{"formula": "MnFe3Ni8", "sg": "Fmmm", "xc": "MACE-MPA-0 (machine-learned potential)", "volume [Å³/atom]": 11}
{"formula": "TiRhAgAl", "sg": "I-4m2", "xc": "DFT (PBEsol)", "volume [Å³/atom]": 15}
{"formula": "BaAgSn6", "sg": "P4/mmm", "xc": "SOGGA", "volume [Å³/atom]": 29}
{"formula": "K2CAs2", "sg": "C2/m", "xc": "hybrid DFT (HSE06)", "volume [Å³/atom]": 32}
{"formula": "C24H16F4I2N2", "sg": "P-1", "case": "+2.4% uniaxial strain along [010]", "measured": "unstrained C24H16F4I2N2 (P-1): volume = 11.66 Å³/atom (173 K, diffraction)", "xc": "PET-OMat-S+D3(BJ) (machine-learned potential)", "remark": "doubtful: it relaxed to a cell whose proportions differ from the given one's by over 8%", "volume [Å³/atom]": 12}
{"formula": "CoCu3Al6", "sg": "P3m1", "xc": "DFT (r2SCAN)", "volume [Å³/atom]": 14}
{"formula": "CrPt6P", "sg": "P4/mmm", "xc": "PET-OMat-S (machine-learned potential)", "volume [Å³/atom]": 15}
{"formula": "NiGeO3", "sg": "R32", "case": "R32 order with 75% unlike pairs", "xc": "rigid-ion Morse (force field)", "volume [Å³/atom]": 10}
{"formula": "Hf4AgIn3", "sg": "I4/mmm", "case": "+2% biaxial strain in the (100) plane", "xc": "DFT (PBEsol)", "volume [Å³/atom]": 21}
{"formula": "LaCo2Ge2", "sg": "I4/mmm", "xc": "PET-OMat-S (machine-learned potential)", "volume [Å³/atom]": 17}
{"formula": "Ge6SnSSe6", "sg": "R3m", "xc": "DFT (PBEsol)", "remark": "doubtful: it relaxed to a cell whose proportions differ from the given one's by over 8%", "volume [Å³/atom]": 22}
{"formula": "NaIn2Br3", "sg": "Immm", "case": "Imm2 order", "xc": "SevenNet-l3i5 (machine-learned potential)", "volume [Å³/atom]": 35}
{"formula": "C5H12Te4", "sg": "I-4", "xc": "rVV10", "volume [Å³/atom]": 14}
{"formula": "Zn5Ir6Al", "sg": "Immm", "case": "-1% uniaxial strain along [100]", "xc": "hybrid DFT (HSE06)", "volume [Å³/atom]": 13}
{"formula": "RhCu4Ag4", "sg": "I4/mmm", "xc": "hybrid DFT (HSE06)", "volume [Å³/atom]": 15}
{"formula": "FeNi2Au", "sg": "R-3m", "case": "-1.5% biaxial strain in the (0001) plane", "xc": "DFT (PBEsol)", "volume [Å³/atom]": 12}
{"formula": "Sr4AuHg3", "sg": "Pmm2", "xc": "DFT (r2SCAN)", "volume [Å³/atom]": 32}
{"formula": "BaSrCrSnO6", "sg": "F-43m", "xc": "MACE-MPA-0 (machine-learned potential)", "volume [Å³/atom]": 13}
{"formula": "BeCN2", "sg": "I-42d", "xc": "PET-MAD-S 1.6 (machine-learned potential)", "volume [Å³/atom]": 9}
{"formula": "CuCrTe2", "sg": "R-3m", "case": "at 4 GPa", "xc": "DFT (r2SCAN)", "volume [Å³/atom]": 25}
{"formula": "Br", "sg": "Cmce", "measured": "volume = 32.25 Å³/atom (80 K, diffraction)", "xc": "PET-MAD-S 1.6+D3(BJ) (machine-learned potential)", "volume [Å³/atom]": 31}
{"formula": "ordered Mg0.25Cd0.5Hg0.25S", "sg": "I-42m", "case": "+0.8% uniaxial strain along [100]", "xc": "hybrid DFT (HSE06)", "volume [Å³/atom]": 25}
{"formula": "C6H6AlIO2", "sg": "P-1", "case": "at 0.5 GPa", "xc": "HSE06+D3", "volume [Å³/atom]": 12}
{"formula": "TiTa3SSe7", "sg": "Pm", "xc": "optB88-vdW", "volume [Å³/atom]": 22}